First-principles data

TaNb2W2Mo, film, in (100) orientation,, about 10 Å thick (on the ordered crystal's own axes), with Al for the outermost Mo by BLYP -> work function 2.88 eV
tetragonal MgW4Ir5 (P4/mmm), (110)-oriented surface, 7.9 Å film by rev-vdW-DF2 -> work function 5.05 eV
Mn2CoO6, Fe substituting for Mn in a sheet, 25% Fe by DFT-PBEsol (remark: not the ground state; doubtful: the cells may be in different spin or electronic states, so their differences needn't come from the stated change) -> work function 7.35 eV
triclinic TaW (P-1), (001)-oriented surface, 9.1 Å film by DFT-HSE06 -> work function 4.89 eV
hexagonal Mg2Rh (P-62m), (10-10)-oriented surface, 6.5 Å film by DFT-HSE06 -> work function 3.99 eV
monoclinic Y2PtSi (P2_1/m), (001)-oriented surface, 14.6 Å film by r²SCAN+SOC -> work function 2.31 eV
CaCoGa4 (Pmma), (001) surface, 6.8 Å film by DFT-PBEsol -> work function 3.24 eV
orthorhombic Sr5Ca (Pmmn), (010)-oriented surface, 18.7 Å film by DFT-HSE06 -> work function 2.60 eV
NaLiNb2Se4 (P-3m1), (10-10) surface, 6.1 Å film by SOGGA -> work function 4.36 eV
cubic AuSnSb (P2_13), (001)-oriented surface, 13.3 Å film by DFT-r2SCAN -> work function 4.42 eV
NiSn, film, in (11-20) orientation,, about 14 Å thick, with Al for the outermost Sn by DFT-HSE06 -> work function 4.05 eV
BaCu2In (R-3m), (11-20) surface, 9.0 Å film by HISS+SOC -> work function 3.21 eV
monoclinic CaSc2Zn9 (C2/m), (100)-oriented surface, 4.3 Å film by SG4 -> work function 3.76 eV
Zr4TaC4 (I4/m), (100) surface, 7.3 Å film by DFT-r2SCAN -> work function 3.27 eV
Pt7AlGe2 (I4/mmm), (100) surface, 7.9 Å film by r²SCAN+D3(BJ)-ATM -> work function 5.15 eV
rhombohedral TaSe2 (R-3m), two-dimensional crystal, 1 layer by r²SCAN+D3(BJ) -> work function 4.73 eV [experimental value: TaSe2 (P63/mmc): work function 5.5 eV (film, 4 layers, in-situ ultraviolet photoemission)]
CaNiAl, film, in (010) orientation,, about 8 Å thick (on the ordered crystal's own axes), with Pt for the outermost Ni by DFT-HSE06 -> work function 3.10 eV
rhombohedral Ta7Cr6 (R-3m), (10-11)-oriented surface, 4.2 Å film by HSEsol -> work function 3.92 eV
monoclinic ordered GaAs0.5Sb0.5 (P2_1), (001)-oriented surface, 10.9 Å film by DFT-PBEsol -> work function 3.97 eV
monoclinic La3Rh4Ga2 (C2/m), (010)-oriented surface, 4.2 Å film by DFT-HSE06 -> work function 3.19 eV
monoclinic SnMoS3Se (C2/m), two-dimensional crystal, 2 layers by v2-sregTM -> work function 5.90 eV
rhombohedral La2Al2Se (R-3m), (11-20)-oriented surface, 8.7 Å film by DFT-r2SCAN -> work function 3.42 eV
tetragonal SrMg2Zn2 (I4/mmm), (100)-oriented surface, 6.6 Å film by optB88-vdW -> work function 3.35 eV
rhombohedral SrRhZnIn (R3m), (11-20)-oriented surface, 8.8 Å film by DFT-PBEsol -> work function 3.53 eV